Simulation summary

compound; symmetry; system; theory; remark; result; experiment
α-SnO; P4/nmm; -; LDA; doubtful: it includes the strain energy of another functional's geometry; ΔHf -1.61 eV atom⁻¹; formation enthalpy -285.8 kJ/mol, or -1.481 eV/atom (298 K, Barin thermochemical tables)
(112̄0)-oriented hexagonal close-packed Pt surface; -; 4.1 Å slab; PBE; -; surface energy 1.84 J m⁻²; Pt (Fm-3m): mean surface energy 2.28 J/m² (solid at melting point)